DFT results

HfAg3C [Pm-3m]; DFT-PBEsol; cell volume per atom: 15.8 Å^3/atom
rock salt tantalum nitride; DFT (LDA); cell volume per atom: 10.4 Å^3/atom [experiment: TaN (P6/mmm): volume = 11.31 Å³/atom (diffraction)]
ZrMoCu6 [Pmm2]; EAM (force field); cell volume per atom: 13.3 Å^3/atom
NbSiC$_2$ [R3m, #160]; DFT-PBEsol; cell volume per atom: 12.1 Å^3/atom
Zn$_4$CdS$_5$ [R3m, #160], +2% [0001] uniaxial strain; DFT-PBEsol; cell volume per atom: 20.5 Å^3/atom
cubic BaTiO3 [Pm-3m], -1.6% biaxial strain in the (001) plane; PET-MAD-S 1.6 (machine-learned potential); cell volume per atom: 12.5 Å^3/atom [experiment: unstrained BaTiO3 (Pm-3m): volume = 12.86 Å³/atom (diffraction)]
MoSiC2 [R3m]; RPBE; cell volume per atom: 11.9 Å^3/atom
Ta$_2$O$_5$ (tantala) [Cmmm, #65], under biaxial strain of -0.5% in the (100) plane; DFT-r2SCAN; cell volume per atom: 13.8 Å^3/atom [experiment: unstrained Ta2O5 (Pmmm): volume = 12.73 Å³/atom (diffraction)]
SnZrBa$_2$O$_6$ [Fm$\bar{3}$m, #225], under biaxial strain of +2% in the (001) plane; PET-OMat-S (machine-learned potential); cell volume per atom: 15.3 Å^3/atom
AlScN$_2$ [P4/mmm, #123], under biaxial strain of +1% in the (001) plane; DFT-PBE; cell volume per atom: 10.3 Å^3/atom
OsTcO6 [P4/mmm]; DFT-PBEsol; cell volume per atom: 12.9 Å^3/atom
beta-PbO2 [P42/mnm]; PBEsol+D3(BJ); cell volume per atom: 13.8 Å^3/atom [experiment: volume = 13.87 Å³/atom (diffraction)]
SrSi2 [P4332]; DFT-PBE; cell volume per atom: 23.5 Å^3/atom [experiment: volume = 23.26 Å³/atom (diffraction)]
PtRh$_2$ [R32, #155]; vdW-DF; cell volume per atom: 15.4 Å^3/atom
rock salt gallium arsenide [Fm$\bar{3}$m, #225]; GFN1-xTB (tight binding); cell volume per atom: 19.7 Å^3/atom [experiment: GaAs (F-43m): volume = 22.59 Å³/atom (diffraction)]
WNbSe$_3$Te [P3m1, #156], -1% [1$\bar{1}$00] uniaxial strain; r2SCAN+D3(BJ); cell volume per atom: 22.3 Å^3/atom
Co5PdGe2Si [Amm2]; DFT-PBE; cell volume per atom: 12.6 Å^3/atom
SrZrO$_3$ (SZO) [R3m, #160]; DFT-PBEsol; cell volume per atom: 14.3 Å^3/atom [experiment: SrZrO3 (Pnma): volume = 13.79 Å³/atom (diffraction)]
D022 NbAl3 [I4/mmm]; DFT (LDA); cell volume per atom: 15.4 Å^3/atom
VTa$_3$O$_{10}$ [Pm, #6]; revPBE+D3(BJ)-ATM; cell volume per atom: 13.6 Å^3/atom
Bi [P4/nmm], at 0.5 GPa; DFT-PBEsol; cell volume per atom: 32.9 Å^3/atom [experiment: Bi (R-3m) at ambient pressure: volume = 35.38 Å³/atom (diffraction)]
HfSSe [P3m1, #156]; optB88-vdW; cell volume per atom: 24.0 Å^3/atom
CoFe$_2$Mn [C2/m, #12], -2.4% [100] uniaxial strain; DFT-PBE; cell volume per atom: 11.3 Å^3/atom
ZnGeN$_2$ (zinc germanium nitride) [P$\bar{6}$m2, #187], at p = 1.5 GPa; PBE+D3(BJ); cell volume per atom: 12.7 Å^3/atom [experiment: ZnGeN2 (Pna21) at ambient pressure: volume = 11.40 Å³/atom (diffraction)]
ScBi2FeO6 [C2/m]; DFT-PBEsol; cell volume per atom: 12.7 Å^3/atom
NiCoGeSi [Pmc2$_1$, #26]; DFT-PBE; cell volume per atom: 12.8 Å^3/atom
Lu2Fe3Si5 [Ibam]; DFT-PBE; cell volume per atom: 14.4 Å^3/atom
In$_3$VO$_6$ [R3, #146]; DFT-PBEsol; cell volume per atom: 11.9 Å^3/atom
Al$_5$Ni$_2$ [R$\bar{3}$m, #166]; DFT (LDA); cell volume per atom: 13.6 Å^3/atom
NiW2 [Fm-3m]; DFT-r2SCAN; cell volume per atom: 15.6 Å^3/atom
Al$_2$Ga$_2$P$_3$As [Pm, #6], under biaxial strain of +1.2% in the (100) plane; GFN1-xTB (tight binding); cell volume per atom: 22.4 Å^3/atom
InGaAl2O6 [Cm], +0.5% uniaxial strain along [100]; MACE-MPA-0 (machine-learned potential); cell volume per atom: 11.6 Å^3/atom